Simulation summary

compound, symmetry, system, functional, remark, result, experiment
rhombohedral SnMn₂ZnO₆, R3, "neutral V_Mn (site 1 of 2), 40-atom supercell", hybrid DFT (HSE06), -, calculated highest occupied to lowest unoccupied eigenvalue gap 0.000 eV; total magnetic moment per cell 25 Bohr magnetons; maximum site-projected spin moment 4.209 Bohr magnetons, -
velikite (SnHgCu₂S₄), -, -, hybrid DFT (HSE06), -, calculated E_gap 0.74 eV, "band gap = 0.9 eV (powder, diffuse reflectance)"
orthorhombic ZnMg₂Si(010) surface, Amm2, 9.7 Å thick, BLYP, -, E_vac − EF 3.76 eV, -
hexagonal Sn₃Sc₁₀Sb₃, P6̄2m, "neutral Sc_Sn, 32-atom supercell, referenced to the pure elements", DFT (LDA), doubtful: it includes the strain energy of another functional's geometry, ΔEf 3.07 eV, -
rhombohedral ordered BaSe₀.₅Te₀.₅, R3̄m, "Sb_Te, site fraction 1/7", HSEsol, -, total magnetic moment per cell 1 Bohr magnetons; maximum site-projected spin moment 0.443 Bohr magnetons, -
hexagonal GaMn₆Ge, P6̄m2, "Cr_Mn (site 2 of 2), site fraction 1/18", PBEsol+DMFT, -, maximum dynamically screened moment of a d shell in the paramagnetic state 2.086 Bohr magnetons; maximum short-time (τ = 0) d-shell moment 2.687 Bohr magnetons, -
monoclinic WMo₇Nb₂Ta, Cm, -, MACE-MPA-0 (machine-learned potential), -, maximum phonon frequency at Γ (simulation cell) 255.9 1/cm; mixing energy relative to TaNb₂W₈ and TaNb₂Mo₈ in the C2/m structure -1.442 meV/atom, -
A15 AuV₃, -, -, DFT (r2SCAN), "doubtful: the cells may be in different spin or electronic states, so their differences needn't come from the stated change", DOS near EF (about ±0.4 eV) 1.314 states/eV per atom, -